DFT results

When rhombohedral BaTiO3 is calculated with PBE, the average volume per atom is 13.4 Å³/atom. In the lab, it shows a volume of 12.84 Å³/atom (diffraction).

We ran r2SCAN on Ga4Cl7 [R-3m] (under 4 GPa) and found that its unit-cell parameter a is 6.585 angstrom, its unit-cell edge length c is 40.24 angstrom, its mass per unit volume is 3.474 g cm⁻³ and its mean nearest-neighbour distance is 2.377 angstrom.

We ran LDA on PbSn4S5 [I4/mmm] (+1% uniaxial strain along [110]) and found that its average volume per atom is 24.0 Å³/atom.

We ran r2SCAN on PbZrO3 [Amm2] and found that its theoretical Eg (direct) is 3.353 eV.

When GaAl2 [I4/mmm] (under 4 GPa) is calculated with PBEsol, the electronic density of states near the Fermi level (within about 0.2 eV) is 0.329 states/eV per atom and the average electron speed at the Fermi level is 13.35 10⁵ m/s.

We ran PBEsol on Cs2AgBiBr6 [Fm-3m] (-0.75% uniaxial strain along [111]) and found that its average volume per atom is 34.9 Å³/atom.

We ran PET-OMAD-S (machine-learned potential) on Ti2CuAl [P4/mmm] and found that its lowest zone-center optical phonon frequency (negative if imaginary) is 88.16 cm⁻¹.

When ScIn2GaO6 [R3] is calculated with PBE, the average volume per atom is 12.1 Å³/atom.

When a sheet of Zr2S3Se is calculated with r2SCAN, the electron affinity (EA) is 5.25 eV.

We ran PBE on Bi4Ti3O12 [I4/mmm] (relaxed from Fmmm) and found that its E − E(I4/mmm) is 0.00 meV atom⁻¹.

We ran r2SCAN on ordered In0.5Ga0.5P [P3m1] (biaxial ε∥ = -1.5%, (0001) plane) and found that its lowest zone-center optical phonon frequency (negative if imaginary) is 46.94 cm⁻¹.

We ran PBEsol on AuScSe2 [P3m1] (on the lattice of AuInSe2) (remark: doubtful: the gap is so narrow that the bands may be crossed or inverted) and found that its theoretical Eg (direct) is 0.122 eV.